Calculated properties

| Crystal | Space group | System | Method | Remark | Result | experiment |
|---|---|---|---|---|---|---|
| RbLiSnCl6 | P312, trigonal | - | HSE06 | - | computed minimum direct band gap 4.515 eV | - |
| HfO2 | Pmn2_1, orthorhombic | (100) surface plane, 3.4 Å film | HSE06 | - | computed minimum direct band gap 5.684 eV | bulk HfO2 (monoclinic, P21/c): smallest direct gap = 5.61 eV (powder, 300 K, diffuse reflectance) |
| BaPdO3 | C2/m | - | HSE06 | - | computed minimum direct band gap 3.545 eV | - |
| Hf2RuPdBi2 | I-42d, tetragonal | (010) surface plane, 4.5 Å film | v2-sregTM | - | computed minimum direct band gap 0.232 eV | - |
| InGaP2 | Cm, monoclinic | (010) surface plane, 4.0 Å film | HSE06 | - | computed minimum direct band gap 2.810 eV | bulk Ga0.5In0.5P (alloy, F-43m): band gap = 1.9 eV (298 K, direct, random alloy (disordered Ga/In)) |
| RbNaMgO2 | C2/c | - | PBEsol | - | computed minimum direct band gap 2.690 eV | - |
| YSc4AlN6 | C2/m, monoclinic | - | HISS | doubtful: the cell's symmetry or starting geometry may have kept it from a lower structure | computed minimum direct band gap 1.863 eV | - |
| GeO2 | Cc, monoclinic | - | PBEsol | - | computed minimum direct band gap 3.513 eV | GeO2 (rutile, P42/mnm): band gap = 4.68 eV (10 K, optical absorption) |
| MgAuBiTe3 | P2_1/m, monoclinic | (110) surface plane, 7.8 Å film | optB86b-vdW | - | computed minimum direct band gap 1.170 eV | - |
| Ca2BN2Cl | Pnma, orthorhombic | (001) surface plane, 9.0 Å film | HSE06 | - | computed minimum direct band gap 0.821 eV | bulk Ca2BN2Cl (Pnma): band gap = 3.99 eV (powder, diffuse reflectance) |
| Mg2BiN | R-3m | (11-20) surface, 6.6 Å film | HSE06 | - | computed minimum direct band gap 0.513 eV | - |
| Ba4PbAt4 | C2/m, monoclinic | (110) surface plane, 9.6 Å film | HSE06 | - | computed minimum direct band gap 0.941 eV | - |
| Rb4KH5 | R-3m, rhombohedral | (11-20) surface plane, 4.1 Å film | LDA | - | computed minimum direct band gap 2.978 eV | - |
| Hf2Zr2SnS10 | C2/m, monoclinic | two-dimensional structure, 1 layer | HSE06+D3(BJ) | - | computed minimum direct band gap 2.261 eV; directional harmonic mean hole mass ⟨1/mh*⟩⁻¹ 0.388 m_0 | - |
| SrV2O6 | C2/m, monoclinic | (110) surface plane, 10.0 Å film | SCAN+rVV10 | doubtful: the cells may differ in a second way, such as a distortion that only some of them made, so their differences needn't come from the stated change | computed minimum direct band gap 2.933 eV | - |
| Ca2PbBr6 | C2/m, monoclinic | - | HISS+SOC | - | computed minimum direct band gap 4.059 eV; directional harmonic mean hole mass ⟨1/mh*⟩⁻¹ 1.621 m_0 | - |
| InGa2AlO6 | R-3, rhombohedral | - | HSE06 | - | computed minimum direct band gap 4.686 eV; directional harmonic mean hole mass ⟨1/mh*⟩⁻¹ 1.715 m_0 | - |
| tetragonal AgTaO3 | - | - | r2SCAN | - | computed minimum direct band gap 1.999 eV | - |
| Cu2O | P4_32_12, tetragonal | - | HSE06 | - | computed minimum direct band gap 1.162 eV | Cu2O (cuprite, Pn-3m): band gap = 2.17 eV |
| MgZn4Se4Te | Cm, monoclinic | (010) surface plane, 6.1 Å film | HSE06 | - | computed minimum direct band gap 2.956 eV | - |
| BaTeI | Immm, orthorhombic | (010) surface plane, 9.7 Å film | r2SCAN | - | computed minimum direct band gap 1.426 eV | - |
| SnZrBr6 | R-3, rhombohedral | (11-20) surface plane, 17.1 Å film | HSE06 | - | computed minimum direct band gap 2.514 eV | - |
| SrLaAgSTe2 | Cmcm | (010) surface, 21.6 Å film | HSE06 | - | computed minimum direct band gap 1.789 eV | - |
| BaCaCdAs2 | Cmc2_1, orthorhombic | (010) surface plane, 8.8 Å film | HISS | - | computed minimum direct band gap 1.215 eV | - |
| Na2BaSiSe4 | I-42m, tetragonal | (100) surface plane, 11.1 Å film | SCAN+rVV10 | - | computed minimum direct band gap 2.564 eV | - |
| Pb4CdS5 | Immm, orthorhombic | (001) surface plane, 10.3 Å film | HSE06 | - | computed minimum direct band gap 0.782 eV | - |
| FrK2H3 | P-3m1, trigonal | (11-20) surface plane, 4.1 Å film | HSE06 | - | computed minimum direct band gap 3.254 eV | - |
| RbAgO2 | C2/c | (100) surface, 13.1 Å film | PBEsol | - | computed minimum direct band gap 0.909 eV | - |
| KCaClBr2 | Cmcm, orthorhombic | (100) surface plane, 8.4 Å film | HISS+SOC | - | computed minimum direct band gap 5.141 eV | - |
| TlInF3 | C2/m, monoclinic | (110) surface plane, 16.7 Å film | HSEsol | - | computed minimum direct band gap 3.357 eV | - |
| SrAu2SnS4 | I222, orthorhombic | (100) surface plane, 16.2 Å film | HSE06 | - | computed minimum direct band gap 2.013 eV | - |
| Sr4CaTe5 | I4/mmm, tetragonal | (110) surface plane, 6.6 Å film | HSE06 | - | computed minimum direct band gap 2.857 eV | - |